Tsu-Esaki tunnelling with the PBEsol/HSE06 barrier and PBEsol band mass gives the HKMG stack (TiC gate, 2.5 nm HfO2 HK, 0.7 nm SiO2 IL, contact plane containing 4 Ga, O plane containing 2 N) a log10 of the gate leakage of -7.51 A/cm².

Measurements on BaZnO2 (P3121) find a volume of 16.84 Å³/atom (diffraction). r²SCAN gives BaZnO2 (space group P3121) a volume of 17 Å³/atom.

r²SCAN+rVV10 predicts that the (110) surface of Ra3Ir4Sn4 (space group I-43m) (another cut) has a surface energy of 1.0 J/m2.

r²SCAN predicts that SrCu4As2 (space group R-3m) has a density of 6.93 g/cm³, an energy above competing phases of 28 meV/atom, a cohesive energy of 3.71 eV/atom and a states at Fermi level of 0.21 per eV per atom.

r²SCAN predicts that tantalum-doped WS2 with a dopant concentration of 10^20.5 cm⁻³, annealed at 425 °C after growth at 600 °C, an anion share of 0.3 and a hydrogen partial pressure of 10^−3.5 bar (remark: hydrogen from H2 or its compound with the anion, whichever gives it the lower chemical potential; an upper limit) has a log10 of the compensating charge per cm³ of 12.

r²SCAN predicts that Mg8B5N10I (space group Imma) has an energy of formation of -1.1 eV/atom.

When SrCu2Ga (R-3m) is measured, the volume is 20.96 Å³/atom (diffraction). GGA-PBE gives SrCu2Ga (space group R-3m) a volume of 21 Å³/atom.

HSE06, with the vacuum from r²SCAN+rVV10 predicts that the (101) surface of ThTeF2 (space group P4/nmm) has an ionisation energy by HSE06 of 6.42 eV and an electron affinity by HSE06 at the most stable face of 3.82 eV.